First-principles data

[DFT (r2SCAN)] orthorhombic Pu₂US₅ (Pnma): spontaneous magnetization = 0.79 T, spin polarization of the density of states at the Fermi level = 100 %
[DFT (r2SCAN)] cubic IrMoVTa (F-43m): spontaneous magnetization = 0.14 T, spin polarization of the density of states at the Fermi level = 65 %
[DFT (r2SCAN)] orthorhombic Sc₃SiC (Cmcm): spontaneous magnetization = 0.16 T, spin polarization of the density of states at the Fermi level = 14 %
[DFT (r2SCAN)] rhombohedral PuBe₂Ba₂O₆ (R-3m): spontaneous magnetization = 0.29 T
[r2SCAN+U] trigonal PuLiRbCl₆ (P-31c): spontaneous magnetization = 0.16 T
[DFT (r2SCAN)] tetragonal Al₂Ir₃Fe (P4/mmm): spontaneous magnetization = 0.63 T, spin polarization of the density of states at the Fermi level = -40 %
[DFT (r2SCAN)] Y4IrTe (Pnma): spontaneous magnetization = 0.031 T, spin polarization of the density of states at the Fermi level = 0.0 %
[DFT (r2SCAN)] orthorhombic SnPt₃Ni (Pnma): spontaneous magnetization = 0.19 T, spin polarization of the density of states at the Fermi level = -44 %
[DFT (r2SCAN)] monoclinic Be₂CdRbF₈ (C2/m): spontaneous magnetization = 0.075 T
[DFT (r2SCAN)] monoclinic Ir₂NiMg (C2/m): spontaneous magnetization = 0.22 T, spin polarization of the density of states at the Fermi level = -30 %
[DFT (r2SCAN)] orthorhombic MnW₅ (Cmmm): spontaneous magnetization = 0.26 T, spin polarization of the density of states at the Fermi level = 36 %
[r2SCAN+U] triclinic Nb₈Fe₃MnO₂₄ (P1): spontaneous magnetization = 0.19 T
[DFT (r2SCAN)] Cu5Cl7 (P-1): spontaneous magnetization = 0.094 T, spin polarization of the density of states at the Fermi level = -100 %
[DFT (r2SCAN)] orthorhombic Ga₆Fe₆Y (Immm): spontaneous magnetization = 0.83 T, spin polarization of the density of states at the Fermi level = 46 % [experimental value: Ga6Fe6Y (alloy, I4/mmm): saturation moment per atom = 0.6615 μB (magnetization)]
[DFT (r2SCAN)] Ta3Mn4Ga (P4/mmm): spontaneous magnetization = 0.58 T, spin polarization of the density of states at the Fermi level = -19 %
[DFT (r2SCAN)] tetragonal GaRh₄Ni₄ (I4/mmm): spontaneous magnetization = 0.45 T, spin polarization of the density of states at the Fermi level = -23 %
[DFT (r2SCAN)] cubic PaCaF₆ (Fm-3m): spontaneous magnetization = 0.066 T
[DFT (r2SCAN)] orthorhombic AmLaS₃ (Pnma): spontaneous magnetization = 0.58 T, spin polarization of the density of states at the Fermi level = 100 %
[DFT (r2SCAN)] tetragonal Ir₃Ni (I4/mmm): spontaneous magnetization = 0.39 T, spin polarization of the density of states at the Fermi level = -3 %
[DFT (r2SCAN)] Sc2Ti3Zn2 (R3m): spontaneous magnetization = 0.016 T, spin polarization of the density of states at the Fermi level = 1 %
[DFT (r2SCAN)] orthorhombic CuSc₃N (Cmcm): spontaneous magnetization = 0.19 T, spin polarization of the density of states at the Fermi level = 28 %
[DFT (r2SCAN)] CsAg2CeF8 (I422): spontaneous magnetization = 0.056 T, spin polarization of the density of states at the Fermi level = -100 %
[DFT (r2SCAN)] orthorhombic VIrNiS₄ (Imma): spontaneous magnetization = 0.034 T, spin polarization of the density of states at the Fermi level = 28 %
[DFT (r2SCAN)] BiSnIrO6 (P-31c): spontaneous magnetization = 0.19 T, spin polarization of the density of states at the Fermi level = -91 %
[r2SCAN+rVV10] orthorhombic Ce₂CsS₆ (Immm): spontaneous magnetization = 0.045 T, spin polarization of the density of states at the Fermi level = 100 %
[DFT (r2SCAN)] orthorhombic Ni₅Co₃ (Cmmm): spontaneous magnetization = 1.28 T, spin polarization of the density of states at the Fermi level = -66 %
[r2SCAN+U] monoclinic NiGdB₅O₁₀ (P2₁/c): spontaneous magnetization = 0.38 T
[DFT (r2SCAN)] monoclinic RhCu₂BaF₈ (C2/m): spontaneous magnetization = 0.067 T, spin polarization of the density of states at the Fermi level = -100 %
[DFT (r2SCAN)] tetragonal PtLaBa₂ (P4/nmm): spontaneous magnetization = 0.007 T, spin polarization of the density of states at the Fermi level = 15 %
[DFT (r2SCAN)] Gd2Co7-type Fe₇Th₂: spontaneous magnetization = 1.26 T, spin polarization of the density of states at the Fermi level = -43 % [experimental value: Fe7Th2 (Ce2Ni7 type, P63/mmc): saturation moment per atom = 1.07 μB (0 K)]
[DFT (r2SCAN)] Ba3SrRh2O9 (P-3m1): spontaneous magnetization = 0.21 T, spin polarization of the density of states at the Fermi level = -100 %
[DFT (r2SCAN)] Ti6Ga3Al (P21/m): spontaneous magnetization = 0.011 T, spin polarization of the density of states at the Fermi level = 38 %